r²SCAN predicts that rhombohedral LaGaO3 (space group R-3c) (+3.6% uniaxial strain along [1-100]) has a unit-cell edge length c of 13.27 Å, a crystallographic density D_x of 7.119 g/cm3, a ⟨d_NN⟩ of 2.064 Å, a shortest La nearest-neighbour distance of 2.425 Å, a distance from lanthanum to the furthest atom in its first coordination sphere of 2.447 Å and a mean lateral strain ε_lat of -0.994 %. In experiments on unstrained LaGaO3 (R-3c), a = 5.543, c = 13.433 Å (diffraction). In experiments on unstrained LaGaO3 (perovskite, Pnma), the density is 7.208 g/cm³ (from unit-cell volume).
r²SCAN gives rhombohedral ordered Ga0.25Al0.75N (space group R-3m) (+1.5% uniaxial strain along [1-100]) a unit-cell edge length c of 28.29 Å, a crystallographic density D_x of 4.989 g/cm3, a ⟨d_NN⟩ of 2.030 Å, a shortest Al nearest-neighbour distance of 2.019 Å, a distance from aluminum to the furthest atom in its first coordination sphere of 2.064 Å and a mean lateral strain ε_lat of -0.244 %.